DFT results

r²SCAN+U predicts that trigonal BaK₂MnO₈V₂ (P3̄m1, #164) has a volume per atom of 14.8 Å³/atom. In experiments on it, the volume is 15.02 Å³/atom (293 K, diffraction).
DFT (r2SCAN) predicts that hexagonal Hf₃In₃Rh₂ (P6̄2m, #189) has a volume per atom of 19.6 Å³/atom.
DFT (r2SCAN) gives Dy2SnS5 (Pbam) a volume per atom of 20.8 Å³/atom.
DFT (r2SCAN) predicts that CaGa2S4 (Cccm) has a volume per atom of 22.2 Å³/atom. In the lab, CaGa2S4 (P21/c) shows a volume of 22.55 Å³/atom (270 K, diffraction).
r²SCAN+U predicts that Ba3MgMo2O9 (C2) has a volume per atom of 13.5 Å³/atom.
DFT (r2SCAN) predicts that orthorhombic Ca₂O₄Sn (Imma, #74) has a volume per atom of 14.6 Å³/atom. When Ca2O4Sn (Pbam) is measured, the volume is 13.02 Å³/atom (diffraction).
r²SCAN+rVV10 predicts that monoclinic AgCuIn₂Se₂Te₂ (C2, #5) has a volume per atom of 28.6 Å³/atom.
DFT (r2SCAN) predicts that AgCuIn2S4 (I-42m) has a volume per atom of 22.8 Å³/atom.
DFT (r2SCAN) gives rhombohedral LiS₂Sc (R3̄m, #166) a volume per atom of 17.9 Å³/atom.
DFT (r2SCAN) predicts that monoclinic GaNbO₄ (C2/m, #12) has a volume per atom of 12.4 Å³/atom. In the lab, GaNbO4 (C2) shows a volume of 12.59 Å³/atom (diffraction).
DFT (r2SCAN) gives hexagonal Ga₂Yb (P6₃/mmc, #194) a volume per atom of 20.1 Å³/atom. Measurements on Ga2Yb (P63/mmc) find a volume of 20.60 Å³/atom (293 K, diffraction).
DFT (r2SCAN) predicts that monoclinic BiInO₄ (P2/c, #13) has a volume per atom of 13.1 Å³/atom.
r²SCAN+rVV10 predicts that As2Se2S (C2/m) has a volume per atom of 23.8 Å³/atom.
DFT (r2SCAN) gives MnV2Se2S2 (C2/m) a volume per atom of 18.5 Å³/atom.
DFT (r2SCAN) predicts that rhombohedral Bi₆O₁₂Se (R3̄, #148) has a volume per atom of 15.1 Å³/atom.
r²SCAN+rVV10 gives orthorhombic CuRb₂S₄V (Fddd, #70) a volume per atom of 25.9 Å³/atom. In experiments on CuRb2S4V (Fddd), the volume is 26.55 Å³/atom (293 K, diffraction).
DFT (r2SCAN) gives tetragonal Cu₂LaO₂Se₂Y (P4mm, #99) a volume per atom of 17.3 Å³/atom.
DFT (r2SCAN) predicts that tetragonal AlAsO₄ (I4̄, #82) has a volume per atom of 16.3 Å³/atom. As measured, AlAsO4 (P3121) has a volume of 13.66 Å³/atom (diffraction).
DFT (r2SCAN) gives tetragonal Nb₉O₂₅P (I4̄, #82) a volume per atom of 13.4 Å³/atom. In experiments on it, the volume is 13.31 Å³/atom (diffraction).
DFT (r2SCAN) gives NaBa3TaO6 (R-3c) a volume per atom of 16.6 Å³/atom.
DFT (r2SCAN) predicts that monoclinic MoO₄Tl₂ (C2, #5) has a volume per atom of 19.5 Å³/atom. Measurements on MoO4Tl2 (P-3m1) find a volume of 19.68 Å³/atom (350 K, diffraction).
r²SCAN+U predicts that orthorhombic F₃FeK (Cmmm, #65) has a volume per atom of 14.0 Å³/atom. Experimentally, F3FeK (Pm-3m) has a volume of 13.98 Å³/atom (diffraction).
DFT (r2SCAN) predicts that orthorhombic Ca₃NP (Pnma, #62) has a volume per atom of 20.9 Å³/atom. Experimentally, Ca3NP (Pm-3m) has a volume of 21.16 Å³/atom (diffraction).
r²SCAN+rVV10 predicts that rhombohedral OTl₂ (R3̄m, #166) has a volume per atom of 22.6 Å³/atom. Experiment gives it a volume of 22.51 Å³/atom (diffraction).